Calculated properties

PCl3 (space group P63); HSE06+D3; lowest Γ-point phonon frequency excluding acoustic modes (imaginary reported as negative): 30.61 cm⁻¹
Ni5AuPd2 (space group Cmmm); PET-OMat-S (machine-learned potential); ΔH$_f$: 0.06 eV atom⁻¹
Ni$_5$Co (space group P4/mmm, #123), uniaxial strain ∥ [110]: +1.6%; PBEsol; density of states N(E) averaged over approximately E$_F$ ± 0.2 eV: 1.387 states/eV per atom; degree of spin polarisation around E$_F$: -75.80 %; maximum site-projected spin moment: 1.717 Bohr magnetons; strain energy: 1.612 meV atom⁻¹; uniaxial tensile stress (negative in compression): 3.089 GPa
ZnCdBe$_2$Se$_4$ (space group R3m, #160); PBEsol; lowest Γ-point phonon frequency excluding acoustic modes (imaginary reported as negative): 37.56 cm⁻¹; average electronic part of the relative permittivity: 6.886; polarization-averaged long-wavelength refractive index: 2.624; birefringence (n$_e$ − n$_o$): 0.082
Mg2Pd2Zn (space group Immm); PET-OMat-S (machine-learned potential); lowest Γ-point phonon frequency excluding acoustic modes (imaginary reported as negative): 57.89 cm⁻¹
Mo$_3$TiSe$_2$Te$_6$ (space group P3m1, #156); r2SCAN+rVV10; calculated energy band gap: 0.00 eV
GaAlCo$_4$Fe$_2$C$_2$ (space group I4/mmm, #139); PBEsol; magnetic moment: 0.19 μB per atom
wolframite-type scandium orthoniobate (space group P2/c, #13), +2% strain along [001], no Poisson relaxation; HISS; calculated minimum vertical band gap: 5.967 eV; strain energy: 4.749 meV atom⁻¹; uniaxial tensile stress (negative in compression): 6.598 GPa [expt.: unstrained ScNbO4 (monoclinic wolframite-type, P2/c): band gap 4.8 eV (powder, UV-vis diffuse reflectance)]
CaLaS2 (space group P4/mmm); HSE06; density of states N(E) averaged over approximately E$_F$ ± 0.2 eV: 0.271 states/eV per atom; Fermi velocity averaged over the Fermi surface: 8.724 10⁵ m/s
NbRbS$_2$ (space group P-6m2, #187); LDA; average volume per atom: 19.8 Å3/atom
AgY$_3$Mg$_2$ (space group P4/mmm, #123); r2SCAN+D3(BJ)-ATM; ΔH$_f$: -0.19 eV atom⁻¹
Sn$_2$Pb$_3$Se$_5$ (space group Immm, #71); HSE12s+SOC (remark: doubtful: the gap is so narrow that the bands may be crossed or inverted); calculated energy band gap: 0.09 eV
GaZn$_2$Sc$_3$ (space group P-3m1, #164), +1.6% biaxial strain parallel to (0001), zero out-of-plane strain; HSE06; lowest Γ-point phonon frequency excluding acoustic modes (imaginary reported as negative): 104.5 cm⁻¹
GaNi$_6$Ta (space group P4/mmm, #123); r2SCAN; average volume per atom: 11.5 Å3/atom
WZrS$_4$ (space group Cm, #8); r2SCAN+D3(BJ); average nearest-neighbor distance at the 6-coordinate W site: 2.433 Å
Ag$_3$CuGe$_2$S$_4$Te$_2$ (space group P1, #1); MACE-MPA-0 (machine-learned potential); S-wave velocity of the polycrystalline material: 1.605 km/s; Debye temperature derived from elastic moduli: 184.5 K